We ran DFT-r2SCAN on TbNiGa4 (Cmcm) and found that its volume is 17 Å³ per atom.

We ran r²SCAN+rVV10 on Rb$_{2}$GeCl$_{4}$ (Pnma, orthorhombic) (nonmagnetic calculation) and found that its volume is 30 Å³ per atom.

When Zr3SnO7 (Pmmn) is calculated with DFT-r2SCAN, the volume is 12 Å³ per atom.

When Ta$_{3}$TiO$_{6}$ (R$\bar{3}$, rhombohedral) is calculated with DFT-r2SCAN, the volume is 13 Å³ per atom.

We ran r²SCAN+rVV10 on RbGdZnSe3 (Cmcm) and found that its volume is 28 Å³ per atom.

When orthorhombic CaTiO3 (Pnma) is calculated with r²SCAN+U, the volume is 11 Å³ per atom. In the lab, it shows a volume of 11.18 Å³/atom (298 K, diffraction).

We ran r²SCAN+rVV10 on MgNiF6 (R-3) and found that its volume is 11 Å³ per atom.

We ran DFT-r2SCAN on TiPt$_{2}$O$_{6}$ (P4$_{2}$/mnm, tetragonal) and found that its volume is 11 Å³ per atom.

When ZnAu$_{5}$ (R32, rhombohedral) is calculated with DFT-r2SCAN, the volume is 17 Å³ per atom.

We ran DFT-r2SCAN on Zr$_{4}$CN (I4$_{1}$md, tetragonal) and found that its volume is 17 Å³ per atom.

When Hf3TaSi6As2 (P-1) is calculated with OFR2, the volume is 16 Å³ per atom.

We ran optB86b-vdW on CuTiS2 (R3m) and found that its volume is 16 Å³ per atom.

When SrBaC$_{3}$ (P2$_{1}$/m, monoclinic) is calculated with r²SCAN+rVV10, the volume is 19 Å³ per atom.

When Hf3TaN2 (Cmcm) is calculated with DFT-r2SCAN, the volume is 15 Å³ per atom.

We ran DFT-r2SCAN on Ni$_{3}$Y (I$\bar{4}$2d, tetragonal) and found that its volume is 14 Å³ per atom. Measurements on Ni3Y (R-3m) find a volume of 14.57 Å³/atom (diffraction).

We ran r²SCAN+rVV10 on BiScS3 (Fddd) and found that its volume is 25 Å³ per atom.

We ran DFT-r2SCAN on TaSn$_{2}$Ba$_{3}$KO$_{10}$ (P4/nmm, tetragonal) and found that its volume is 15 Å³ per atom.

We ran DFT-r2SCAN on CuNiCe (Pnma, orthorhombic) and found that its volume is 17 Å³ per atom.

We ran DFT-r2SCAN on Al$_{4}$Y$_{4}$O$_{11}$ (P1, triclinic) and found that its volume is 11 Å³ per atom.

We ran r²SCAN+rVV10 on Sr5PbGaN3 (Pnma) and found that its volume is 23 Å³ per atom.

We ran r²SCAN+rVV10 on K$_{3}$O (P6$_{3}$/mcm, hexagonal) and found that its volume is 46 Å³ per atom.

When TiNi$_{2}$Si$_{2}$O$_{8}$ (C2/m, monoclinic) is calculated with r²SCAN+U, the volume is 10 Å³ per atom.

When YAg5Te4 (P-1) is calculated with r²SCAN+rVV10, the volume is 26 Å³ per atom.

We ran rev-vdW-DF2 on Li$_{2}$Cs$_{3}$GeAsP$_{2}$ (Cm, monoclinic) and found that its volume is 28 Å³ per atom.

When Bi$_{2}$Mg$_{5}$Te$_{2}$ (P$\bar{4}$m2, tetragonal) is calculated with r²SCAN+rVV10, the volume is 32 Å³ per atom.

When LiSbO$_{2}$ (C2/c, monoclinic) is calculated with optB86b-vdW, the volume is 15 Å³ per atom.

When Cr4C3N (R3m) is calculated with DFT-r2SCAN, the volume is 8 Å³ per atom.

When cubic gallium nitride is calculated with DFT-HSE06, the volume is 11 Å³ per atom. As measured, GaN (P63mc) has a volume of 11.52 Å³/atom (diffraction).

We ran DFT-r2SCAN on Sn$_{11}$Pd$_{12}$ZrY$_{12}$ (Amm2, orthorhombic) and found that its volume is 22 Å³ per atom.

When Ru9Pt8Cu6Au4 (Cm) is calculated with DFT-r2SCAN, the volume is 14 Å³ per atom.

When Zr$_{8}$O$_{3}$N$_{2}$ (C2/m, monoclinic) is calculated with DFT-r2SCAN, the volume is 15 Å³ per atom.

When Nb$_{3}$BiO$_{10}$ (P$\bar{1}$, triclinic) is calculated with r²SCANh, the volume is 12 Å³ per atom.